Au2Cu3 (No. 166), with the lattice vectors of Au2Ag3; r2SCAN; theoretical band gap: 0.0 eV
C6Al2Cl10N2S4 (P-1), at 4.5 GPa; r2SCAN+D3(BJ); V/N: 18 A^3/atom [expt.: C6Al2Cl10N2S4 (P-1) at ambient pressure: volume 22.63 Å³/atom (293 K, diffraction)]
V2Sb (I4/mmm); r2SCAN; near-Fermi-level density of states (DOS, window half-width ≈ 0.2 eV): 0.936 states/eV per atom; mean magnitude of the group velocity on the Fermi surface: 3.381 10⁵ m/s
CaO6Ru2Sr (No. 123); PBEsol+DMFT; maximum dynamically screened moment of a d shell in the paramagnetic state: 1.054 μ_B; largest unscreened (instantaneous) d-shell local moment: 1.777 μ_B; mass enhancement m*/m: 2.251
Zr4IrPdP2 (Pm); PBEsol; V/N: 18 A^3/atom
Co4Cr (No. 87); MEAM (force field); frequency of the lowest Γ-point optical mode (negative values denote imaginary frequencies): 165.4 cm⁻¹
Fe5Sn7 (No. 107); PBEsol; magnetization M: 0.6 Bohr magnetons per atom
Mo5Ta2Ti (No. 139), +0.8% strain applied along the [110] axis; r2SCAN; near-Fermi-level density of states (DOS, window half-width ≈ 0.2 eV): 0.771 states/eV per atom; strain energy: 0.407 meV/atom; uniaxial stress σ (positive in tension): 1.279 GPa
Cr2O3 (Immm), spins 120° spiral; WC; magnetization M: 0.0 Bohr magnetons per atom
Fe6In2Pb3Sn (No. 44); r2SCAN (remark: not the ground state); longest In–neighbour distance in the first coordination sphere: 2.702 Å
CMn6O2 (No. 162), pressure: 10 GPa; PBEsol; magnetization M: 1.4 Bohr magnetons per atom
C4H5N3O5 (No. 2), pressure: 1 GPa; r2SCAN+D3(BJ) (remark: doubtful); CBM effective mass: 4.77 m_e
Mn2Te (No. 63); rVV10 (remark: not the ground state; doubtful); V/N: 20 A^3/atom
B3In2N5 (No. 119), pressure: 2 GPa; LAK; theoretical Eg^dir: 1.083 eV
Eu3Ir4Zn7 (No. 71); PBE+U; maximum local spin moment: 6.710 μ_B
GeZn3 (No. 59), with the lattice vectors of Cu3Ge; BEEF-vdW; near-Fermi-level density of states (DOS, window half-width ≈ 0.4 eV): 0.278 states/eV per atom